[G0W0@r2SCAN] corundum-type In2O3: onset energy of fast electron-initiated impact ionization (G0W0) = 10.89 eV, calculated Eg (G0W0, as used in the ionization rates) = 3.06 eV, hole energy at the onset of rapid impact ionization from G₀W₀ = 11.2 eV, hot-electron lifetime 15 eV above the conduction band edge (G0W0) = 2.95 fs [measured: optical gap 3.08 eV (rhombohedral (corundum-type), from the matched diffraction card and hexagonal indexing, powder, UV-visible absorption)]
[HSE06 hybrid DFT] monoclinic SmMoO4Cl (No. 12) (remark: 4f levels left out): calculated electronic band gap = 4.05 eV